[rSCAN] Cs3Sb (cesium antimonide) (Fm-3m, No. 225), at 2 GPa: calculated min. direct gap = 1.464 eV [lab value: Cs3Sb (alloy, Fd-3m) at ambient pressure: band gap 1.6 eV (300 K)]